Simulation summary

Task: estimate the optB88-vdW result for hexagonal YAgO₂ (P6₃/mmc) (+3.6% biaxial (0001) strain at constant perpendicular cell length).
Answer: E_strain 28.41 meV atom⁻¹ and mean biaxial stress (tension positive) 7.048 GPa

Task: estimate the SevenNet-0 (machine-learned potential) result for tetragonal Re₂FeB₂ (P4/mbm) (remark: doubtful: it relaxed to a cell whose proportions differ from the given one's by over 8%).
Answer: lowest Γ-point phonon frequency excluding acoustic modes (imaginary reported as negative) 58.27 1/cm

Task: estimate the DFT (PBEsol) result for orthorhombic ordered BaZr₀.₅Ti₀.₅O₃ (Pmm2) (under 6 GPa pressure).
Answer: a-axis lattice constant 4.058 angstrom, lattice parameter b 8.029 angstrom, lattice constant c 4.095 angstrom, volumetric mass density 6.343 g/cc, mean NN distance 2.124 angstrom and minimum first-shell distance around Ba 2.789 angstrom

Q: What does CHGNet 0.3.0 (machine-learned potential) give for tetragonal TaSbO₅ (I4mm)?
A: The volume is 19 Å³/atom.

Experiment gives TiO2 (P42/mnm) a volume of 10.40 Å³/atom (diffraction).
Task: estimate the rigid-ion Morse (force field) result for trigonal TiO₂ (P3₂21).
Answer: volume 19 Å³/atom

Task: estimate the DFT (r2SCAN) result for tetragonal ordered Hf₀.₅Zr₀.₅O₂ (P4̄m2) (remark: doubtful: it includes the strain energy of another functional's geometry).
Answer: E_f -3.7 eV/atom

Q: What does GW (G0W0 from PBEsol) give for rhombohedral ordered Mg₀.₅Hg₀.₅S (R3m) (uniaxially strained by -2.4% along [112̄0])?
A: The calculated band-gap energy is 1.5 eV.

Q: What does DFT (LDA) give for PbSi3C (C2/m) (at 8 GPa)?
A: The density of states N(E) averaged over approximately EF ± 0.2 eV is 0.230 states/eV per atom.

Measurements on SiC (phase not stated) find a formation enthalpy of -65.3 kJ/mol (298 K).
Q: What does revTPSS give for 2H-SiC (from an initial WZ structure) (remark: doubtful: it includes the strain energy of another functional's geometry)?
A: The E_f is -0.4 eV/atom.

Q: What does rigid-ion Morse (force field) give for monoclinic GeSi₂O₆ (C2) (+2% biaxial (001) strain at constant perpendicular cell length)?
A: The E_strain is 2.474 meV atom⁻¹ and the mean biaxial stress (tension positive) is 1.378 GPa.

Q: What does DFT (PBE) give for orthorhombic Pt₅Al₃ (Pbam)?
A: The density of states N(E) averaged over approximately EF ± 0.4 eV is 0.274 states/eV per atom.

Task: estimate the DFT (PBEsol) result for PbZrO3 (Amm2) (+1.5% uniaxial strain along [010], other dimensions held).
Answer: calculated band-gap energy 2.6 eV

Task: estimate the DFT (PBE) result for LaIn3B4O12 (R32) (remark: doubtful).
Answer: hole eff. mass (directional harmonic avg.) 2.646 m0

Q: What does PBE+D3(BJ)-ATM give for TiSiO4 (P21/c)?
A: The volume is 9 Å³/atom.

Task: estimate the DFT (LDA) result for GeSi2 (C2/m).
Answer: calculated minimum direct energy gap 1.030 eV

Q: What does DFT (PBE) give for monoclinic CuGaSiO₄ (Cc) (+1% (001) biaxial strain)?
A: The volume is 12 Å³/atom.

As measured, unstrained SrTiO3 (Pm-3m) has a volume of 11.91 Å³/atom (diffraction).
Task: estimate the DFT (PBE) result for cubic SrTiO3 (Pm-3m) (+0.8% uniaxial strain along [111]).
Answer: volume 12 Å³/atom

Q: What does DFT (PBE) give for orthorhombic ordered GaSb₁.₅P₁.₅As (Imm2) (remark: doubtful)?
A: The density of states N(E) averaged over approximately EF ± 0.2 eV is 0.094 states/eV per atom.

Q: What does SevenNet-0 (machine-learned potential) give for tetragonal ordered Ba₀.₅Sr₀.₅TiO₃ (P4/mmm)?
A: The E_f is -3.2 eV/atom.

Task: estimate the r²SCAN+D3(BJ) result for triclinic KBH₈O₇ (P1̄).
Answer: calculated minimum direct energy gap 4.552 eV

Q: What does DFT (PBEsol) give for rhombohedral In₅Sn (R32) (+1% (0001) biaxial strain)?
A: The volume is 26 Å³/atom.

Task: estimate the HSE06@PBE result for hexagonal ordered W₀.₂₅Mo₀.₇₅Te₂ (P6̄m2) (+3% [11̄00] uniaxial strain, lateral dimensions fixed).
Answer: calculated band-gap energy 1.1 eV

Task: estimate the PET-OMat-S (machine-learned potential) result for tetragonal TiTaRuAl (P4mm).
Answer: volume 16 Å³/atom

Task: estimate the DFT (r2SCAN) result for HfWSi (F-43m).
Answer: density of states N(E) averaged over approximately EF ± 0.2 eV 0.946 states/eV per atom and average Fermi velocity 2.086 10⁵ m/s